r²SCAN run on HfNbC2 (R-3m) finished: shear modulus = 208 GPa, Young's modulus = 501 GPa
r²SCAN run on Ti6Ga2C (P-3m1) finished: shear modulus = 75 GPa, Young's modulus = 188 GPa
r²SCAN run on zinc-blende manganese(II) sulfide finished: shear modulus = 18 GPa, Young's modulus = 49 GPa
r²SCAN run on SrZn2O3 (Cmc2_1) finished: shear modulus = 29 GPa, Young's modulus = 81 GPa
r²SCAN run on Ti5NiSb3 (P6_3/mcm) finished: shear modulus = 72 GPa, Young's modulus = 181 GPa
r2SCAN+U run on KCuPO4·H2O (P2_1/c) finished: shear modulus = 16 GPa, Young's modulus = 40 GPa
r²SCAN run on CaAg4Al2 (I4/mmm) finished: shear modulus = 30 GPa, Young's modulus = 81 GPa
r²SCAN run on Sc2BiAs (P6_3/mmc) finished: shear modulus = 47 GPa, Young's modulus = 116 GPa
r2SCAN+rVV10 run on AgAlTe2 (silver aluminum telluride) (I-42d) finished: shear modulus = 17 GPa, Young's modulus = 46 GPa
r2SCAN+rVV10 run on Sb8Te9 (R-3m) finished: shear modulus = 21 GPa, Young's modulus = 51.7 GPa
r2SCAN+rVV10 run on rock-salt tin(II) telluride finished: shear modulus = 31.8 GPa, Young's modulus = 78 GPa; vs measured: shear modulus = 20.8 GPa (isotropic average of measured elastic constants), Young's modulus = 51.2 GPa (ultrasonic pulse echo)
r²SCAN run on tapiolite iron(II) tantalate finished: shear modulus = 88 GPa, Young's modulus = 231 GPa